First-principles data

[GW (G₀W₀@PBEsol)] Al₃GaP₂As₂ (Fmm2, no. 42): computed E_gap = 1.87 eV
[GGA-PBEsol] ScBi₂FeO₆ (R3, no. 146) (remark: doubtful): computed E_gap = 0.83 eV
[HSE03] LiAgGeS₃ (P2₁, no. 4): computed E_gap = 2.40 eV
[r²SCANh] Ge₅Si (P3̄m1, no. 164), -2% biaxial strain in the (0001) plane: computed E_gap = 0.70 eV
[PBE0@PBE] In₄Se₃S (P3m1, no. 156), +2% biaxial strain in the (0001) plane, other dimensions held: computed E_gap = 1.34 eV
[vdW-DF-cx] SiSn (Fm3̄m, no. 225): computed E_gap = 0.00 eV
[HSE06@PBE] TlGaTe₂ (I4/mcm, no. 140), -3% uniaxial strain along [001]: computed E_gap = 0.56 eV [experiment: unstrained TlGaTe2 (I4/mcm): band gap = 0.84 eV (thermal gap from electrical transport)]
[BLYP] InGaSe₂, atomically thin sheet, +2% biaxial strain in its plane: computed E_gap = 0.70 eV
[r²SCAN0] Cu₃TaAs₂I₂ (Cmm2, no. 35), at 6 GPa: computed E_gap = 1.46 eV
[HSE] MnGeS₂ (C2/m, no. 12), -0.5% biaxial strain in the (001) plane: computed E_gap = 1.34 eV
[r²SCAN+D3(BJ)-ATM+SOC] AuAlI₄ (R3̄m, no. 166): computed E_gap = 0.00 eV
[HSE] B20 RuGe, +2% biaxial strain in the (111) plane, other dimensions held (remark: doubtful: the step to a band edge, which was taken from another method's bands, may not hold here): computed E_gap = 0.59 eV [experiment: unstrained RuGe (B20 cubic, P213): band gap = 0.15 eV (ceramic, electrical resistivity)]